DFT results

tetragonal ordered Mg0.2Cd0.8Se (I-4) | a symmetry test for polarity (on r²SCAN+rVV10's structure) | ideal switching field: 0 MV/cm
beta-MgMoO4 | HSE06 | calculated least direct gap: 5.43 eV | density: 3.79 g/cm³ | energy above competing phases: -27 meV/atom [observed: band gap = 4.97 eV (single crystal, optical absorption edge)]
hexagonal TiS (P-6m2) | r2SCAN | volume: 14.8 Å³/atom [observed: TiS (R-3m): volume = 14.86 Å³/atom (diffraction)]
orthorhombic Ba5Bi2O2 (Ima2), (510)-oriented surface | r²SCAN+rVV10 | surface energy: 0.60 J/m2
monoclinic CuMnInSe3 (Cm) | HSE06, on the structure from r²SCAN+rVV10 | electronic permittivity in HSE06: 6.99
cubic Sr6SnO8 (Fm-3m) | r2SCAN | bulk modulus: 92 GPa
cubic SrAuGa (P2_13), (100)-oriented surface | r2SCAN | work function: 3.07 eV
orthorhombic Rb6Si10O23 (Amm2) | at 0 K, r²SCAN | largest clamped Pockels coefficient r: 1.65 pm/V | largest clamped n³r over the permittivity along the field: 0.95 pm/V | clamped n³r in the best direction: 6.03 pm/V
rhombohedral Mn3MoO6 (R-3) | r²SCAN+U | largest atomic moment: 4.10 μB | magnetisation: 0.50 T | lead of parallel spins over the best other order: -7 meV per magnetic atom
orthorhombic Hf4AlC2 (Cmcm) | r²SCAN+rVV10 | magnetic moment: 0.00 μB/atom
monoclinic La5Hg2 (C2/c) | r2SCAN | phonon-limited resistivity at 300 K along the best direction: 301.76 μΩ cm
orthorhombic Cu3TaSe2S2 (Cmm2), (110)-oriented surface | r2SCAN | ionization potential: 4.73 eV
BaPbTeO6 (P312), temperature: 300, grain: 20, mass of: Pb, mass: 72.6 | Boltzmann equation in r²SCAN, with Pb's mass set to 72.6 | mean lattice thermal conductivity in grains of 20 nm at 300 K by the Boltzmann equation in r2SCAN, with one element's mass changed: 2.09 W/(m K)
hexagonal Co5Ir (P-62m) | r2SCAN | formation energy: 0.02 eV/atom
hexagonal NaSc2S3 (P6_3/mmc) | r²SCAN with the coupling to phonons | Sommerfeld coefficient γ in r2SCAN, with any correction for spin-orbit coupling: 5.38 mJ/(mol K²)
Zr2Se3S (Pm) | HSE06 | calculated band gap: 1.07 eV